1. MnRuPt3Ni3 [P4mm], +3% biaxial strain in the (001) plane: SevenNet-0 (machine-learned potential) (remark: doubtful: it relaxed to a cell whose proportions differ from the given one's by over 8%) volume 13 Å³/atom
2. ScZnAlO4 [R3m], +1% biaxial strain in the (0001) plane: MACE-MPA-0 (machine-learned potential) energy relative to the unstrained cell 1.968 meV/atom, mean in-plane stress, positive in tension 2.779 GPa
3. Pr2MnPt4In3 [P21/m]: PBE volume 21 Å³/atom
4. Sb2SeTe2, two-dimensional structure: LDA (remark: doubtful) ionization potential 5.1 eV
5. NbW3S8 [P63/mmc]: r2SCAN+SOC computed band gap 0.0 eV
6. Sn5STe4 [I4/mmm], +1% equibiaxial strain in (001), other strain components zero: PBE mean distance to the nearest neighbour 3.066 Å, shortest distance from Te to its first shell of neighbours 3.121 Å, longest distance from Te to its first shell of neighbours 3.337 Å
7. RbTiOSe [Pmm2]: r2SCAN magnetic moment 0.2 μB/atom
8. gamma′-Co4N, constrained to the Mn4N lattice: PBE magnetic moment 1.3 μB/atom
9. Nb4C3Si [P63/mmc]: PBEsol volume 12 Å³/atom
10. InGaO3 [Cm], +2% uniaxial strain along [001]: MACE-MPA-0 (machine-learned potential) energy relative to the unstrained cell 1.500 meV/atom, uniaxial stress, positive in tension 2.086 GPa
11. Hf2ZrS2Se4, two-dimensional structure, +1.5% in-plane uniaxial strain perpendicular to the shortest lattice vector: r2SCAN hole mass (harmonic mean over directions) 0.227 m_e, energy relative to the unstrained cell 2.058 meV/atom, uniaxial stress, positive in tension 1.071 N/m
12. Sr2ZrRuO6 [C2/m]: PBE formation energy -2.6 eV/atom
13. ilmenite NiTiO3, ε = +2.4% along [1-100], all other strain components zero: PET-OMat-S (machine-learned potential) energy relative to the unstrained cell 5.579 meV/atom, uniaxial stress, positive in tension 7.122 GPa
14. face-centered cubic Ti: LDA bulk modulus 124 GPa [experiment: Ti (α, P63/mmc): bulk modulus 108.4 GPa]
15. In2GeS [R3m]: LDA volume 27 Å³/atom
16. VSe2 [Imma]: AM05 magnetic moment 0.3 μB/atom
17. GaAlAsSb [R3m], +1% axial strain in the [0001] direction: PET-OMat-S (machine-learned potential) lowest optical phonon at the zone centre (negative if imaginary) 57.72 cm⁻¹
18. MoGe [P213], -1% biaxial strain in the (001) plane: PBE density of states within about 0.2 eV of the Fermi level 0.746 states/eV per atom, energy relative to the unstrained cell 4.063 meV/atom, mean in-plane stress, positive in tension -4.013 GPa
19. Rb2Na2PCl [R-3m]: PBE computed band gap 0.0 eV
20. β-Y2Si2O7 [C2/m], +1% axial strain in the [010] direction: MACE-MPA-0 (machine-learned potential) lowest optical phonon at the zone centre (negative if imaginary) 111.1 cm⁻¹
21. RuPd2Pt3Si3 [Amm2], constrained to the RuPd2Ni3Si3 lattice: revTPSS computed band gap 0.0 eV
22. RbCu3S2 [C2/m]: PBEsol density 5.244 g/cm³, mean distance to the nearest neighbour 2.424 Å, lattice constant a 14.43 Å, lattice constant b 3.846 Å, lattice constant c 8.374 Å, β of the conventional cell 111.9 ° [experiment: a = 14.813, b = 3.941, c = 8.364 Å (single crystal, 294 K, single-crystal diffraction, on the paper's own axes)]
23. Ga3NPAs [P3m1], on the lattice of Al3NPAs: PBEsol mean distance to the nearest neighbour 2.168 Å, mean distance from the Ga site to its first shell of neighbours 2.247 Å
24. Li2TiF6 [P42/mnm], (001) plane strained biaxially by -1.5%: HSE06 computed band gap 6.7 eV